Simulation summary

When half-Heusler TiIrSb (space group F-43m) is calculated with GGA-PBEsol, the cell volume per atom is 19.0 Å3/atom.
We ran r²SCAN+D3(BJ) on InAlCl6 (space group C2, No. 5) (under biaxial strain of +1% in the (001) plane) and found that its cell volume per atom is 24.9 Å3/atom.
We ran HSE on AuLi (space group Pmma, No. 51) and found that its cell volume per atom is 15.2 Å3/atom.
We ran rigid-ion Morse (force field) on CaTi2O5 (space group C2, No. 5) and found that its cell volume per atom is 12.4 Å3/atom.
We ran GGA-PBEsol on Cu4ZrS4 (space group I-42m, No. 121) (under biaxial strain of +1.6% in the (110) plane) and found that its cell volume per atom is 18.1 Å3/atom.
When Pt2Cu3 (space group R-3m) (+2.4% biaxial strain in the (0001) plane) is calculated with vdW-DF-C09, the cell volume per atom is 13.5 Å3/atom.
We ran HSE on rock-salt CaO (space group Fm-3m, No. 225) (under an applied pressure of 12 GPa) and found that its cell volume per atom is 12.7 Å3/atom. Measurements on CaO (Fm-3m) at ambient pressure find a volume of 13.91 Å³/atom (diffraction).
We ran SevenNet-l3i5 (machine-learned potential) on Ti3NbMoSi3 (space group P4mm) and found that its cell volume per atom is 15.3 Å3/atom.